r2SCAN+U gives CaFe4O6 (Cmcm) a mean atomic volume of 11 Å³/atom. In the lab, CaFe4O6 (Cmcm) shows a volume of 10.61 Å³/atom (diffraction).
r2SCAN meta-GGA predicts that Zr2P (I4/mcm, tetragonal) has a mean atomic volume of 19 Å³/atom.